DFT results

rVV10 run on C12H24N2S2 (P-1) finished: electron band mass = 3.44 m_0
PBEsol run on BeCu2SnSe4 (Ama2) (remark: doubtful: it relaxed to a cell whose proportions differ from the given one's by over 8%) finished: computed electronic band gap = 0.00 eV
PBEsol run on V2Al (Cmcm) finished: mass density = 5.243 g/cc, mean distance to the closest neighbouring atom = 2.536 Å, cell length a = 4.236 Å, b = 9.300 Å, lattice constant c = 4.145 Å, closest interatomic contact involving vanadium = 2.516 Å
r²SCAN+rVV10 run on C6H9BrN2S2 (C2/c) (remark: doubtful: it includes the strain energy of another functional's geometry) finished: E_form = -0.10 eV/atom
PBEsol run on TiMnIrRu (P4_2/mmc) (remark: without LO-TO splitting) finished: highest optical phonon frequency at Γ = 350 cm⁻¹
PBEsol run on MgHgS2 (Pmc21) finished: E_form = -0.79 eV/atom
TM run on CrIr2Rh (P4/mmm) finished: net magnetic moment μ = 0.32 μB/atom
OFR2 run on Ni2Pd8Ga (C2/m), NM calculation finished: density of states N(E) averaged over approximately EF ± 0.4 eV = 1.492 states/eV per atom
GAM run on PbSiO3 (Pm-3m) finished: computed Eg^dir = 2.969 eV
HSE06 run on InVO4 (Cmcm) finished: Debye temperature from elastic constants = 437.6 K
r²SCAN+rVV10 run on Ni5GaP (P4/mmm), in the Pd5GaP lattice finished: density of states N(E) averaged over approximately EF ± 0.2 eV = 0.331 states/eV per atom
LDA run on CdSb2 (P-3m1) finished: density of states N(E) averaged over approximately EF ± 0.2 eV = 0.429 states/eV per atom, VRH shear modulus G = 22.76 GPa, Hill-averaged Young's modulus = 60.26 GPa, νH = 0.324, aggregate compressional wave velocity VP = 3.436 km/s, transverse acoustic velocity vT in polycrystalline form = 1.754 km/s
MS-PBEl run on CdZr3C2 (P6_3/mmc) finished: density of states N(E) averaged over approximately EF ± 0.4 eV = 0.469 states/eV per atom
HSE06+D3 run on C6H6BFO2 (P2_1/c) finished: computed electronic band gap = 4.93 eV
rVV10 run on Sr3Sb2O4Te2 (R-3m) finished: E_form = -1.74 eV/atom
ωB97X run on Rb2AgAuCl5F (Fmm2) finished: computed Eg^dir = 6.345 eV
MACE-MPA-0 (machine-learned potential) run on Pb4SnSe2Te3 (R3m) (remark: without LO-TO splitting) finished: highest optical phonon frequency at Γ = 151 cm⁻¹
rev-vdW-DF2 run on 1T-ZrTe2 (P-3m1), -2% uniaxial strain along [11-20] finished: volume per atom = 29.5 Å³/atom
LDA run on TaPd2Ni (I4/mmm) (remark: without LO-TO splitting) finished: highest optical phonon frequency at Γ = 252 cm⁻¹
MACE-MPA-0 (machine-learned potential) run on Ta2VCo3 (P6_3/mmc) finished: lowest zone-centre optic mode frequency (negative when imaginary) = 57.33 cm⁻¹
PBEsol run on Pd5Cu (P4/mmm) finished: volume per atom = 14.0 Å³/atom
rev-vdW-DF2 run on TiMoZrS3Se3 (R3) finished: density of states N(E) averaged over approximately EF ± 0.2 eV = 0.620 states/eV per atom, spin polarization ratio near the Fermi energy = 6.13 %, maximum local spin moment = 0.541 μ_B
MGGAC run on KInP2S7 (C2) finished: computed Eg^dir = 3.087 eV
PBEsol run on MgMnRh2 (Fm-3m), in the MgTaRh2 lattice finished: computed electronic band gap = 0.00 eV
PET-MAD-S 1.6 (machine-learned potential) run on NbAsO5 (P4/nmm) finished: elastic tensor component C44 = 44.84 GPa, νH = 0.262, aggregate compressional wave velocity VP = 6.082 km/s, transverse acoustic velocity vT in polycrystalline form = 3.455 km/s, Debye temperature from elastic constants = 485.8 K
PBEsol run on NaCuH2S2 (Pm) finished: hole conductivity effective mass (directional harmonic mean) = 0.581 m_0
HSEsol run on Cs2NaVClF5 (I4mm), spins alternating (101) planes finished: net magnetic moment μ = 0.00 μB/atom
r2SCAN run on YbRu3B2 (P6/mmm) finished: average distance from the Ru site to its 4 nearest neighbors = 2.165 Å
HSE06 run on InAlPAs (P3m1) finished: computed electronic band gap = 1.93 eV
B3PW91 run on ZnSb2O6 (P-31m) finished: computed Eg^dir = 3.544 eV [experiment: ZnSb2O6 (P42/mnm): band gap 3.35 eV (powder, UV-vis diffuse reflectance)]
HSE06 run on Tl2SeCl4Br2 (I4/mmm), +3% biaxial strain in the (001) plane finished: cell length a = 7.418 Å, lattice constant c = 10.07 Å, mass density = 4.730 g/cc, mean distance to the closest neighbouring atom = 2.710 Å, shortest Se–X distance (X in the first shell) = 2.398 Å, maximum distance from Se to its first-shell neighbors = 2.557 Å
PET-OMat-S (machine-learned potential) run on MgIrSn2 (Cmcm) finished: lowest zone-centre optic mode frequency (negative when imaginary) = 72.34 cm⁻¹